Calculated properties

We ran r2SCAN+U+rVV10 on Mn3Fe2O6 (space group C2/m) and found that its volume is 10.9 Å³/atom.

We ran r2SCAN meta-GGA on CaTaSiO5 (space group C2/c, no. 15) and found that its volume is 12.3 Å³/atom.

We ran r2SCAN meta-GGA on BaCa2Cd4Zn2 (space group Imma) and found that its volume is 26.2 Å³/atom.

When Ca2CdIrO6 (space group R-3, no. 148) is calculated with r2SCAN meta-GGA, the volume is 12.9 Å³/atom.

We ran DFT (PBE) on ZrFe2Si2 (space group I4/mmm) and found that its volume is 13.8 Å³/atom.

When CsCaBi (space group Pnma) is calculated with r2SCAN+rVV10, the volume is 40.9 Å³/atom.

When KCu3As2 (space group R-3m, no. 166) is calculated with HSE06+D3, the volume is 18.5 Å³/atom.

When CaP3 (space group P-1) is calculated with r2SCAN+rVV10, the volume is 20.0 Å³/atom.

When Sr3Fe3O8 (space group Cm) is calculated with r2SCAN+U+rVV10, the volume is 12.5 Å³/atom.

When V6PdPt (space group Pm-3, no. 200) is calculated with r2SCAN meta-GGA, the volume is 13.8 Å³/atom.

We ran r2SCAN meta-GGA on Sr2Pt2In (space group Immm, no. 71) and found that its volume is 25.2 Å³/atom. When Sr2Pt2In (C2/c) is measured, the volume is 24.86 Å³/atom (diffraction).

When GdRh2Si (space group Pnma, no. 62) is calculated with r2SCAN meta-GGA, the volume is 16.8 Å³/atom.

We ran DFT (PBE) on SrAuAl2Si (space group I4mm, no. 107) and found that its volume is 20.6 Å³/atom.

We ran r2SCAN meta-GGA on LiLaSnP2 (space group Pnma) and found that its volume is 24.6 Å³/atom.

We ran r2SCAN meta-GGA on Lu2Mn3Ir (space group P63/mmc, no. 194) and found that its volume is 17.6 Å³/atom.

We ran r2SCAN+U on Na4Mn3Si2O9 (space group Cm, no. 8) and found that its volume is 12.9 Å³/atom.